KCuH2O2 (space group C2) by DFT (PBEsol) → lattice constant a 7.247 Å, lattice constant c 3.988 Å, density 2.711 g/cm³, mean distance to the nearest neighbour 1.394 Å, β of the conventional cell 107.8 °
HgBr2, sheet by r2SCAN meta-GGA → lattice constant a 4.149 Å, mean distance to the nearest neighbour 2.659 Å, height between the outermost atoms 3.327 Å
Ga2Al2P3As (space group Pm), biaxial ε∥ = +1.2%, (100) plane by DFT (PBEsol) → lattice constant a 6.716 Å, lattice constant b 3.944 Å, lattice constant c 6.825 Å, density 3.526 g/cm³, mean distance to the nearest neighbour 2.380 Å, shortest distance from Al to its first shell of neighbours 2.385 Å
HfZrO4 (space group P-4m2), under 12 GPa by DFT (PBEsol) → lattice constant a 3.516 Å, lattice constant c 5.032 Å, density 8.911 g/cm³, mean distance to the nearest neighbour 2.058 Å, shortest distance from O to its first shell of neighbours 2.054 Å, longest distance from O to its first shell of neighbours 2.063 Å
EuSr2I6 (space group C2/c) by PBE+U → lattice constant a 18.17 Å, lattice constant b 8.266 Å, lattice constant c 11.94 Å, β of the conventional cell 113.4 °
Ag6GaAlF12 (space group R-3m) by DFT (PBEsol) → lattice constant a 6.236 Å, lattice constant c 24.48 Å, density 5.872 g/cm³, mean distance to the nearest neighbour 2.031 Å
In4TeSeS2, freestanding sheet, in-plane uniaxial ε = -1%, ⊥ shortest lattice translation by r2SCAN meta-GGA → lattice constant a 4.052 Å, lattice constant b 6.883 Å, mean distance to the nearest neighbour 2.585 Å, height between the outermost atoms 5.624 Å, shortest distance from Te to its first shell of neighbours 2.808 Å, longest distance from Te to its first shell of neighbours 2.815 Å
InGa2PBi2 (space group I-4m2) by DFT (PBEsol) → lattice constant a 4.320 Å, lattice constant c 18.80 Å, density 6.656 g/cm³, mean distance to the nearest neighbour 2.617 Å, shortest distance from P to its first shell of neighbours 2.483 Å, longest distance from P to its first shell of neighbours 2.483 Å
La2Ag3Pd3Al4 (space group Amm2), -1.6% biaxial strain in the (100) plane by DFT (PBE) → lattice constant a 9.039 Å, lattice constant b 5.338 Å, lattice constant c 9.570 Å, density 7.398 g/cm³, mean distance to the nearest neighbour 2.736 Å, shortest distance from La to its first shell of neighbours 3.011 Å
PtHgO2 (space group P21/c) by DFT (PBEsol) → lattice constant a 5.007 Å, lattice constant b 4.463 Å, lattice constant c 5.416 Å, density 11.93 g/cm³, mean distance to the nearest neighbour 2.031 Å, β of the conventional cell 100.5 °
Gd2FeRh5B2 (space group P4/mbm) by PBE+U → lattice constant a 9.540 Å, lattice constant c 3.204 Å
Pb2SnTiO6 (space group P4mm) by DFT (PBEsol) → lattice constant a 5.619 Å, lattice constant c 4.171 Å, density 8.534 g/cm³, mean distance to the nearest neighbour 2.049 Å, shortest distance from O to its first shell of neighbours 1.761 Å, longest distance from O to its first shell of neighbours 2.154 Å
pyrite-type SnO2 (space group Pa-3), under 6 GPa by DFT (PBE) → lattice constant a 5.108 Å, density 7.512 g/cm³, mean distance to the nearest neighbour 2.086 Å, shortest distance from O to its first shell of neighbours 2.086 Å, longest distance from O to its first shell of neighbours 2.086 Å, change in volume -2.829 %; vs lab value: SnO2 (P42/mnm) at ambient pressure: density = 6.95 g/cm³ (298 K)
alpha-NaVO2, biaxial ε∥ = -1.5%, (001) plane by DFT (PBEsol) (remark: not the ground state) → lattice constant a 2.908 Å, lattice constant c 16.35 Å, density 4.397 g/cm³, mean distance to the nearest neighbour 2.096 Å, shortest distance from Na to its first shell of neighbours 2.320 Å, longest distance from Na to its first shell of neighbours 2.321 Å; vs lab value: unstrained NaVO2 (R-3m): a = 2.996, c = 16.1 Å (powder, 100 K, diffraction)
CdZn2O3 (space group Imm2) by DFT (PBEsol) → lattice constant a 3.312 Å, lattice constant b 10.04 Å, lattice constant c 4.741 Å, density 6.131 g/cm³, mean distance to the nearest neighbour 2.006 Å, shortest distance from Zn to its first shell of neighbours 1.964 Å
GeSi2N4 (space group P21/m), +2.4% uniaxial strain along [001] by DFT (PBE) → lattice constant a 7.775 Å, lattice constant b 2.975 Å, lattice constant c 8.007 Å, density 3.848 g/cm³, mean distance to the nearest neighbour 1.764 Å, shortest distance from Si to its first shell of neighbours 1.743 Å